ZnSiAs2 [I212121]
functional: r²SCAN+rVV10
computed smallest direct gap: 1.30 eV
observed: ZnSiAs2 (I-42d): smallest direct gap = 2.13 eV (300 K, A transition, electroreflectance)

rhombohedral CMgN2 [R-3m]
functional: HSE06
computed smallest direct gap: 5.87 eV
ρ_calc: 2.45 g/cm³
decomposition energy ΔE_d (compound minus competing phases): -267 meV atom⁻¹

tetragonal In2MgO4 [P4122]
functional: HSEsol
computed smallest direct gap: 3.14 eV
ρ_calc: 6.19 g/cm³
decomposition energy ΔE_d (compound minus competing phases): 27 meV atom⁻¹

Si7P8 [C2/m]
functional: HSEsol
computed smallest direct gap: 0.60 eV
ρ_calc: 2.29 g/cm³
decomposition energy ΔE_d (compound minus competing phases): 51 meV atom⁻¹

cubic O8Se3Ti [Ia-3]
functional: HSE06
computed smallest direct gap: 4.00 eV

sinoite (N2OSi2)
functional: HSE06
computed smallest direct gap: 6.61 eV

monoclinic O5Rb3Re [P2/c]
functional: r²SCAN0
computed smallest direct gap: 5.40 eV
ρ_calc: 4.45 g/cm³

aragonite-type CO3Sr
functional: HSE06
computed smallest direct gap: 6.46 eV

orthorhombic B4LaW [Pbam]
functional: HSE06
computed smallest direct gap: 0.50 eV

monoclinic FO [C2]
functional: HSE06
computed smallest direct gap: 5.33 eV

Ag3HgPO4 [C2]
functional: HSEsol
computed smallest direct gap: 0.59 eV
ρ_calc: 7.82 g/cm³
decomposition energy ΔE_d (compound minus competing phases): 23 meV atom⁻¹

orthorhombic AlF2O6V3 [Pmma]
functional: r²SCAN+U
computed smallest direct gap: 0.79 eV

Si-I
functional: HSE06
computed smallest direct gap: 3.31 eV
ρ_calc: 2.32 g/cm³
decomposition energy ΔE_d (compound minus competing phases): 0 meV atom⁻¹
observed: smallest direct gap = 3.5 eV (single crystal, approximate), density = 2.33 g/cm³ (cubic, 298 K)

monoclinic CuP3Si2 [Cc]
functional: r2SCAN
computed smallest direct gap: 0.52 eV

rhombohedral La4O12Ti3 [R-3]
functional: HSE06
computed smallest direct gap: 4.57 eV
observed: band gap = 3.95 eV (powder, diffuse reflectance onset)

orthorhombic O6Po2Ti [Aea2]
functional: HSE06
computed smallest direct gap: 3.97 eV
computed E_g^SOC: 3.03 eV
ρ_calc: 7.83 g/cm³
decomposition energy ΔE_d (compound minus competing phases): 45 meV atom⁻¹